Calculated properties

According to HSE06+D3, Al$_{2}$SiTe in I$\bar{4}$2d has a calculated lowest direct bandgap of 1.51 eV, a calculated band gap with SOC of 1.39 eV, a density ρ of 3.43 g/cm3 and an energy relative to competing phases of 70 meV/atom.

According to r²SCAN, Sc$_{5}$CO$_{5}$ in C2/m has a Drude plasma frequency calculated with r2SCAN of 3.34 eV, an electrical resistivity of a square nanowire 8 nm wide at 300 K (r2SCAN) of 33.8 μΩ·cm, a ρ$_{ph}$(77 K) from Ziman's resistivity formula of 0.96 μΩ·cm, a Drude relaxation time at 300 K (r2SCAN) of 18.2 fs, a r2SCAN relative temperature coefficient of the electron-phonon resistivity, d(ln ρ)/dT, at 300 K of 0.496 % per K and a r2SCAN electrical resistivity anisotropy ratio (max/min) of 1.77.

According to Boltzmann equation in r²SCAN+U, ZnMnFe$_{4}$O$_{8}$ in F$\bar{4}$3m has a κ$_{C}$/(κ$_{P}$ + κ$_{C}$) at T = 300 K (r2SCAN+U phonon BTE) of 2.84 % and a mean relative phonon linewidth at 300 K (BTE, r2SCAN+U) of 1.85 %.

According to DD-RSH-CAM, NaCaBe$_{2}$(BO$_{3}$)$_{2}$F in Cc has a calculated lowest direct band-to-band transition energy minus band gap in DD-RSH-CAM of 0.24 eV.

According to r²SCAN, the CaLaZn$_{10}$(10$\bar{1}$1) surface in P6/mmm has a surface energy of 1.08 J/m^2.

At the PBEsol level, SrAlO(BO$_{3}$) in Ccc2 shows a density ρ of 3.17 g/cm3 and an energy relative to competing phases of 22 meV/atom.

At the G0W0 from r²SCAN level, InGa$_{2}$Te$_{3}$ in C2/m shows a G0W0 onset of fast impact ionisation for electrons of 4.65 eV, a calculated G0W0 band gap used for the impact ionization rates of 1.80 eV, a G0W0 onset of fast hole-initiated impact ionisation of 4.1 eV and a G0W0 electron lifetime at 15 eV above the CBM of 0.49 fs.

At the HSE06 level, Y$_{2}$Se$_{2}$S in Immm shows a calculated lowest direct bandgap of 2.38 eV.

According to r²SCAN+rVV10, Sr(SCN)$_{2}$ in C2/c has an atomic volume of 18.6 Å^3/atom. When Sr(SCN)2 (C2/c) is measured, the volume is 19.12 Å³/atom (diffraction).

At the r²SCAN+U+rVV10 level, BaTiF$_{6}$ in Fm$\bar{3}$m shows a minimum energy separation to the next conduction band for states near the CBM of 0.00 eV, an effective electron mass m$_{n}$* in the direction of lowest mass of 7.64 m₀, a m*$_{e}$ along the heaviest axis of 7.64 m₀, an energy of the lowest opposite-spin conduction state above the conduction band minimum of 0.00 eV, an interband spacing to the next-higher band at the electron band edge of 0.18 eV and a smallest energy separation to the next band among states near the valence band maximum of 0.00 eV.

According to r²SCAN, La$_{2}$O$_{2}$Te in I4/mmm (temperature: 300) has a phonon thermal conductivity along the c axis at 300 K from r2SCAN Boltzmann transport calculations of 4.24 W/m·K.

According to r²SCAN, the Tb$_{3}$Ga$_{8}$(107) surface in Immm has a surface energy of 0.93 J/m^2.

According to r²SCAN+rVV10, Sr$_{3}$Ge$_{2}$Sb$_{4}$ in P2$_{1}$/c has a static dielectric constant of 17.6.

According to Boltzmann equation in r²SCAN, with In's mass set to 69.7, Sr3In2P4 in C2/c (temperature: 300, mass of: In, mass: 69.7) has a relative coherence contribution to the lattice thermal conductivity at 300 K (BTE, r2SCAN, one element's mass changed) of 18.00 %, a four-phonon contribution to the total scattering rate of heat-carrying phonons at 300 K with one element's mass modified (BTE, r2SCAN) of 21.3 %, a mean free path above which phonons carry half of the heat at 300 K (Boltzmann transport equation, r²SCAN, altered mass for one element) of 17.4 nm, a BTE-calculated LTC along the a axis at 300 K using r2SCAN with one element assigned a different mass of 1.32 W/m·K, a r2SCAN lattice thermal conductivity κ$_{lat}$ in the b direction at 300 K from the Boltzmann transport equation with one element's mass altered of 1.20 W/m·K and a c-axis lattice thermal conductivity at 300 K from the Boltzmann transport equation in r2SCAN with the atomic mass of one element altered of 1.13 W/m·K.

According to r²SCAN, Ba$_{4}$Fe$_{2}$Se$_{4}$I$_{5}$ in I4/m has a density ρ of 5.08 g/cm3, an energy relative to competing phases of -29 meV/atom and a cohesive energy per atom of 3.95 eV atom⁻¹.

According to Boltzmann equation in r²SCAN+rVV10, Ba$_{2}$ZnP$_{2}$ in Ibam has a r2SCAN BTE coherent share of κ$_{lat}$ at 300 K of 6.00 %, a ratio of maximum to minimum directional lattice thermal conductivity at 300 K from the Boltzmann transport equation with the r2SCAN functional of 1.53, a minimum over directions of the lattice thermal conductivity κ$_{l}$ at 300 K from r2SCAN Boltzmann transport of 1.72 W/m·K, an average relative linewidth ⟨Γ/ω⟩ at 300 K from the r2SCAN phonon Boltzmann equation of 2.60 % and an average κ$_{lat}$ (r2SCAN+vdW, 300 K) of 2.18 W/m·K.